Simulation summary

the (010) alpha-ZrSi surface (space group #62) (3.8 Å thin film) was studied in PW91 (remark: doubtful: it includes the strain energy of another functional's geometry), where its surface formation energy equals 1.83 J m⁻². Within HSE06 hybrid DFT, the (010) In3PAsSb surface (space group #44) (4.4 Å thin film) is found to have an electron affinity (EA) of 3.46 eV. the (110) CrLiCsO4 surface (space group #216) (14.5 Å thin film) was studied in PBE0 (remark: doubtful), where its calculated band gap E_g equals 4.36 eV. Within r2SCAN meta-GGA, Al2W3TiC2 (space group #156) is found to have an E_f of -0.27 eV per atom. Within optB86b-vdW+U, NiMgK2F6 (space group #123) is found to have a maximum atom-resolved spin moment of 1.851 Bohr magnetons. ordered RhGe0.5Si0.5 (space group #31) was studied in PET-OMat-S (machine-learned potential), where its lowest q = 0 optical phonon frequency ν_opt (minus sign if imaginary) equals 109.7 cm⁻¹. An ultrathin sheet of 1T-TiSe2 (2-layer slab) was studied in r²SCAN+D3(BJ), where its energy of cleavage equals 0.43 J m⁻². Within DFT (PBEsol), the (110) Sc4YN5 surface (space group #87) (5.1 Å thin film) is found to have an avg. NN distance r_NN of 2.054 angstrom, a slab thickness d between the centres of the outermost atoms of 3.962 angstrom and a separation of the closest pair of atoms of 1.974 angstrom. Within PET-OMAD-S (machine-learned potential), a neutral C interstitial defect (C_i) in D023 Al3Zr (supercell of 40 atoms, under aluminum-rich conditions) is found to have a formation energy E_f of 1.33 eV. A neutral Fe-on-Ir antisite defect (Fe_Ir) in Ir4CuFeSe8 (space group #216) (28-atom simulation cell) was studied in r2SCAN meta-GGA (remark: not the ground state), where its average DOS within approximately ±0.4 eV of the Fermi level equals 0.419 states/eV per atom, its spin polarization near E_F equals -7.31 %, its total magnetization of the cell equals 10.83 Bohr magnetons and its maximum atom-resolved spin moment equals 3.352 Bohr magnetons. Within HSE06@PBE, Al5Sb4As (space group I-4) is found to have a calculated band gap E_g of 1.84 eV. Within r2SCAN meta-GGA, a (001) slab of In5Ag2 (~7 Å slab cut parallel to the {210} planes of the cubic parent structure) (remark: doubtful) is found to have an average DOS within approximately ±0.2 eV of the Fermi level of 0.365 states/eV per atom. the (101) Co2SrGe2 surface (space group #139) (7.5 Å thin film) was studied in DFT (PBE) (remark: doubtful), where its average DOS within approximately ±0.2 eV of the Fermi level equals 0.453 states/eV per atom. Within DFT (PBE), the (11-20) surface of KTiSe2 (space group R3m) (5.6 Å film) is found to have a work function of 3.20 eV. Within r2SCAN meta-GGA, M-TaYO4 is found to have a cell volume per atom of 12.3 Å³/atom. In the lab, TaYO4 (P2/c) shows a volume of 12.21 Å³/atom (diffraction). Within PET-OMat-S (machine-learned potential), the (110) Mo3Ta3N4 surface (space group #99) (8.6 Å thin film) is found to have a surface formation energy of 1.80 J m⁻². Within PBE+D3(BJ), Se-site I (I_Se) (site 2 of 3) in ZrHf2Se6 (space group #164) (1 out of 24) is found to have a lattice parameter along the a axis of 3.730 angstrom, a c-axis lattice parameter of 18.39 angstrom, a mean dopant–neighbour distance over the 3 closest atoms of 2.949 angstrom and a volume change per atom of 1.121 %. FeCu (space group P4/mmm) was studied in EAM (force field), where its cell volume per atom equals 12.0 Å³/atom. Within r2SCAN meta-GGA, the (010) HfWO4 surface (space group #47) (10.3 Å thin film) (remark: doubtful: it includes the strain energy of another functional's geometry) is found to have a surface formation energy of 1.24 J m⁻². An ultrathin sheet of ε-GaTe (space group #187) (3-layer slab) was studied in r²SCAN+D4, where its IP equals 4.87 eV. Experiment gives GaTe (C2/m) an ionisation energy of 4.95 eV. Within WC, the (100) surface of MgZn2Te3 (space group Imm2) (6.5 Å film) is found to have an electron affinity (EA) of 3.53 eV. An ultrathin sheet of SnTiSe2Te2 (space group #6) (2-layer slab) was studied in r²SCAN+rVV10 (remark: doubtful), where its work function equals 5.51 eV. Within MS2, the (11-20) TaZrCN surface (space group #160) (6.4 Å thin film) (remark: doubtful: it includes the strain energy of another functional's geometry) is found to have a surface formation energy of 3.11 J m⁻². An ultrathin sheet of ordered Sn0.5Ge0.5S (space group #26) (3-layer slab) was studied in rev-vdW-DF2 (remark: doubtful), where its IP equals 4.17 eV. the (110) ordered Zr0.5Ti0.5Si2 surface (space group #22) (8.5 Å thin film) was studied in DFT (PBEsol), where its work function equals 4.05 eV. Within r2SCAN meta-GGA, Ga2AlLi3S3Se3 (space group #8) is found to have a lattice parameter along the a axis of 6.277 angstrom, a unit cell dimension b of 10.87 angstrom, a c-axis lattice parameter of 6.573 angstrom, a density of 4.066 g/cm³, an avg. NN distance r_NN of 2.525 angstrom and a β (conventional cell) of 108.6 deg. Within PET-OMAD-S (machine-learned potential), the (100) SnTiAs2Te2 surface (space group #44) (3.6 Å thin film) is found to have a surface formation energy of 0.52 J m⁻². Within r2SCAN meta-GGA, LiC6 (space group P6/mmm) is found to have an average DOS within approximately ±0.2 eV of the Fermi level of 0.152 states/eV per atom. A neutral Ga vacancy defect (Vac_Ga) in GaAlAsBi (space group #160) (28-atom simulation cell) was studied in DFT-LDA, where its average DOS within approximately ±0.4 eV of the Fermi level equals 0.269 states/eV per atom. the (001) TiGe2O6 surface (space group #5) (11.6 Å thin film) was studied in DFT (PBE), where its IP equals 8.28 eV. Within DFT (PBEsol), the (100) surface of Co2GeSi (space group P21) (8.9 Å film) is found to have a surface formation energy of 1.76 J m⁻². the (11-20) W3TaTi2 surface (space group #156) (9.0 Å thin film) was studied in PET-OMAD-S (machine-learned potential), where its surface formation energy equals 2.69 J m⁻².